Calculations on BeF2 (I-43m) with DFT (r2SCAN) yield a volumetric mass density of 1.63 g/cm^3 and a crystal binding energy relative to isolated atoms of 5.34 eV atom⁻¹. In the lab, BeF2 (amorphous, vitreous) shows a density of 2 g/cm³. In the lab, BeF2 (β-cristobalite, Fd-3m) shows a cohesive energy of 359.4 kcal/mol.
With r²SCAN+rVV10, we obtain for KMnP (P4/nmm) a shear modulus G of 24 GPa and a Young's modulus of elasticity of 58 GPa.
Calculations on orthorhombic CeMnSi2 (Cmcm, orthorhombic) with DFT (r2SCAN) yield a net magnetization of 0.0 μB per atom. Experiment gives it a saturation moment per atom of 0.5 μB (powder, 4.2 K, magnetisation extrapolated to infinite field).
With r²SCAN+U, we obtain for monoclinic SrFe2TeF4 (C2, monoclinic) a volume per atom of 18 Å³/atom.
With r²SCAN+rVV10, we obtain for tetragonal KMnSb2 (I4/mmm, tetragonal) a largest local moment of 4.04 Bohr magnetons, a J_s of 0.00 T, an absolute spin polarisation at the Fermi level of 0.0 % and a magnetic energy difference ΔE = E_other − E_FM (lowest-energy other order) of -164 meV per magnetic atom.
With r²SCAN+U, we obtain for Rh2O3(II)-type iron(III) oxide a maximum altermagnetic spin splitting of 0.27 eV, an avg. altermagnetic splitting ΔE_avg of 0.043 eV and an energy of the lowest non-altermagnetic order relative to the lowest altermagnetic order of 43.0 meV per magnetic atom.
Calculations on cubic bismuth platinate (Fd-3m, cubic) with hybrid DFT (HSE06) yield a calculated minimum vertical gap between the valence and conduction bands of 2.26 eV and a calculated E_g (with SOC) of 1.83 eV.
With hybrid DFT (HSE06), we obtain for rhombohedral BAsO3 (R3, rhombohedral) a calculated band gap of 5.4 eV.